First-principles data

| Formula | Symmetry | System | Functional | Remark | Highest-frequency Γ mode without LO–TO splitting [cm-1] | measured |
|---|---|---|---|---|---|---|
| orthorhombic Nb2ZrO6 | #71 | - | SevenNet-0 (machine-learned potential) | without LO-TO splitting | 521 | - |
| tetragonal HfZrSi2Se8 | #119 | - | DFT (PBEsol) | without LO-TO splitting | 462 | - |
| hexagonal MnNi2Sb | #194 | - | SevenNet-0 (machine-learned potential) | without LO-TO splitting | 189 | - |
| orthorhombic Zr2TiSiO8 | #65 | - | rigid-ion Morse (force field) | without LO-TO splitting | 946 | - |
| Mo2PtCo | P3m1 | - | MACE-MPA-0 (machine-learned potential) | without LO-TO splitting | 188 | - |
| monoclinic IrPd2NiSi4 | #6 | - | PET-OMat-S (machine-learned potential) | without LO-TO splitting | 421 | - |
| β-Ga2O3 | C2/m | - | PET-OMat-S+D3(BJ) (machine-learned potential) | without LO-TO splitting | 724 | highest zone-centre phonon = 763 cm⁻¹ (β, 298 K, Ag(10), highest Raman-active mode) |
| orthorhombic Sn2SSe | #25 | -0.5% uniaxial strain parallel to [010] | PET-OMat-S (machine-learned potential) | without LO-TO splitting | 135 | - |
| rhombohedral TiTaSi2 | #166 | - | PET-MAD-S 1.6 (machine-learned potential) | without LO-TO splitting | 401 | - |
| orthorhombic InGa2N3 | #44 | - | DFT (PBEsol) | without LO-TO splitting | 650 | - |
| tetragonal WTiO4 | #119 | +2% equibiaxial strain in (001), other strain components zero | DFT (PBE) | without LO-TO splitting | 542 | - |
| B1 rubidium fluoride | - | -3% equibiaxial strain in (110), other strain components zero | RPBE+D3 | without LO-TO splitting | 166 | unstrained RbF (Fm-3m): highest zone-centre phonon = 156 cm⁻¹ (far-infrared reflection) |
| ferroelectric lithium metatantalate | #161 | -1.5% uniaxial strain parallel to [11-20] | r2SCAN meta-GGA | without LO-TO splitting | 920 | - |
| t-tellurium | - | (0001)-plane biaxial strain: +1.2% | PBE+D3(BJ) | without LO-TO splitting | 128 | unstrained Te (trigonal, P3121): highest zone-centre phonon = 140 cm⁻¹ (300 K, Raman scattering) |
| trigonal GeSi3 | #156 | - | GFN1-xTB (tight binding) | without LO-TO splitting | 445 | Si0.75Ge0.25 (diamond-type random alloy, Fd-3m): highest zone-centre phonon = 502 cm⁻¹ (film, 300 K, Raman scattering) |
| tetragonal potassium calcium triiodide | #127 | - | PET-MAD-S 1.6 (machine-learned potential) | without LO-TO splitting | 179 | - |
| hexagonal disodium peroxide | #189 | -2.4% equibiaxial strain in (11-20), other strain components zero | DFT (PBE) | without LO-TO splitting | 853 | unstrained NaO (P-62m): highest zone-centre phonon = 793 cm⁻¹ (powder, Raman spectroscopy) |
| wurtzite indium mononitride | - | -1% uniaxial strain parallel to [0001] | AM05 | without LO-TO splitting | 562 | InN (F-43m): highest zone-centre phonon = 457 cm⁻¹ (film, Raman scattering) |
| tetragonal SnSi3Ge4 | #115 | - | DFT (PBE) | without LO-TO splitting | 381 | - |
| orthorhombic Sn2GeSiO8 | #47 | - | rigid-ion Morse (force field) | without LO-TO splitting | 937 | - |
| rhombohedral Sc2GeSnO6 | #146 | - | MACE-MPA-0 (machine-learned potential) | without LO-TO splitting | 593 | - |
| orthorhombic FeCoNi2 | #51 | - | MACE-MPA-0 (machine-learned potential) | without LO-TO splitting | 256 | - |
| orthorhombic ScPb2NbO6 | #25 | - | DFT (PBE) | without LO-TO splitting | 747 | - |
| cubic BaPtBi | #198 | - | PET-OMat-S (machine-learned potential) | without LO-TO splitting | 142 | - |
| LaNbO4 | P-4m2 | - | PET-OMAD-S (machine-learned potential) | without LO-TO splitting | 609 | LaNbO4 (C2/c): highest zone-centre phonon = 803 cm⁻¹ (at room temperature, by Raman spectroscopy, on a polycrystal) |
| cubic silver monobromide | #225 | same cell size and shape as AgCl | DFT (PBEsol) | without LO-TO splitting | 132 | unstrained AgBr (Fm-3m): highest zone-centre phonon = 79 cm⁻¹ (290 K, far-infrared reflection) |
| cubic SnGe | #216 | (001)-plane biaxial strain: -1.5% | GFN1-xTB (tight binding) | without LO-TO splitting | 234 | - |
| tetragonal MnCoPd3Cu3 | #115 | - | SevenNet-l3i5 (machine-learned potential) | without LO-TO splitting | 226 | - |
| orthorhombic W2Re | #69 | - | DFT (PBEsol) | without LO-TO splitting | 194 | - |
| hexagonal LiO | P63/mmc | - | DFT (PBEsol) | without LO-TO splitting | 830 | highest zone-centre phonon = 790 cm⁻¹ (powder, Raman) |
| hexagonal MoSSe | #186 | +1.6% uniaxial strain parallel to [1-100] | GFN1-xTB (tight binding) | doubtful: it relaxed to a cell whose proportions differ from the given one's by over 8%; without LO-TO splitting | 362 | MoSSe (P3m1): highest zone-centre phonon = 442 cm⁻¹ (film, 1 layer, 10 K, Raman) |
| 1H-CaAlSi | P-6m2 | +0.5% biaxial strain in the (0001) plane | r2SCAN meta-GGA | without LO-TO splitting | 447 | - |